First-principles data

* Al2B2N3P (P-6m2, no. 187): LDA m_h* (harmonic average over directions) 0.199 m_0
* Li3Co2NiO6 (C2/m), -0.8% biaxial strain in the (001) plane: PBEsol distance from lithium to the furthest atom in its first coordination sphere 2.172 Å, strain along the (001) plane normal 0.663 %
* GaInPSb (Pmm2, no. 25): SevenNet-0 (machine-learned potential) (remark: without LO-TO splitting) highest phonon wavenumber at q = 0 (without LO–TO splitting) 274 cm^-1
* brookite TiO2, under biaxial strain of +3% in the (100) plane: r2SCAN E_strained − E_unstrained 17.55 meV/atom, ⟨σ_∥⟩ (tension positive) 8.395 GPa
* WCuN2 (P6_3/mmc, no. 194): PBEsol (remark: doubtful) magnetization M 0.1 μB/atom
* ZnHgS2 (Cm, no. 8), [010] axis strained uniaxially by -3%: PBEsol volume 22 A^3/atom
* Cd3Zn3S4Se2 (P3m1), -2% biaxial strain in the (0001) plane: PBE a-axis lattice constant 3.993 Å, cell length c 20.49 Å, mass per unit volume 4.811 g cm⁻³, mean NN distance 2.439 Å, smallest first-neighbour distance of zinc 2.344 Å, distance from zinc to the furthest atom in its first coordination sphere 2.469 Å
* AlGaNP (R3m, no. 160): PET-OMat-S (machine-learned potential) bulk elastic modulus 107 GPa
* SnSiO4 (P6_3mc, no. 186): LDA (remark: doubtful) m_h* (harmonic average over directions) 2.741 m_0
* 4H-Ag (P6_3/mmc, no. 194): r2SCAN+rVV10 volume 17 A^3/atom [measured: volume = 18.04 Å³/atom (diffraction)]
* C (Fd-3m), at 4 GPa: PBE (remark: without LO-TO splitting) highest phonon wavenumber at q = 0 (without LO–TO splitting) 1302 cm^-1 [measured: C (diamond, Fd-3m) at ambient pressure: highest zone-centre phonon = 1332 cm⁻¹ (single crystal, Raman)]
* VNb (Pm-3m, no. 221), constrained to the NbW lattice: PBE+SOC (remark: doubtful) maximum spin magnetic moment on a single atom 0.000 Bohr magnetons
* SnPbO3 (P4mm, no. 99): GW (G0W0 from LDA) theoretical E_g 2.8 eV [measured: SnPbO3 (Fd-3m): band gap = 2.8 eV (powder, UV-vis diffuse reflectance)]
* Ga3Al3As2N4 (Cm): PBEsol volume 14 A^3/atom
* Ta6CN5 (P2/m): PBEsol near-Fermi-level density of states (DOS, window half-width ≈ 0.4 eV) 0.366 states/eV per atom
* In2SeS (P-6m2), -0.5% uniaxial strain along [11-20]: PBE+D3(BJ) E_strained − E_unstrained 0.137 meV/atom, longitudinal stress in uniaxial tension (+) or compression (−) -0.297 GPa